Calculated properties

PET-OMat-S (machine-learned potential) gives Ba1 Co1 O8 Sr3 Ti1 in Amm2 a volume of 14 Å³ per atom. WC predicts that Ba1 S3 Sn1 in C2/m has a volume of 27 Å³ per atom. DFT-HSE06 predicts that Ba2Ca2P2O in I4/mmm has a volume of 26 Å³ per atom. DFT-PBEsol predicts that Cu1 Ga1 Pd1 in I4mm has a volume of 13 Å³ per atom. SevenNet-0+D3(BJ) (machine-learned potential) predicts that Li1 O1 in C2/m has a volume of 9 Å³ per atom. In the lab, Li1 O1 (P63/mmc) shows a volume of 8.47 Å³/atom (diffraction). DFT (LDA) predicts that AgZnInS3 in P1 has a volume of 22 Å³ per atom. DFT (LDA) gives Co5Ag3 in Cmmm a volume of 12 Å³ per atom. PBEsol+D3(BJ)-ATM gives U2N2Te in I4/mmm a volume of 18 Å³ per atom. In the lab, it shows a volume of 19.80 Å³/atom (diffraction). DFT-r2SCAN predicts that PdAu2 in R-3m has a volume of 17 Å³ per atom. DFT-r2SCAN predicts that Ga1 Hg2 Li1 Te4 in I-42m has a volume of 33 Å³ per atom. r2SCAN+SOC gives Al1 Ir2 Ti1 Y1 in I-4m2 a volume of 18 Å³ per atom. CHGNet 0.3.0+D3(BJ) (machine-learned potential) gives SnI2O6F2 in P21 a volume of 15 Å³ per atom. When SnI2O6F2 (P21) is measured, the volume is 14.82 Å³/atom (293 K, diffraction).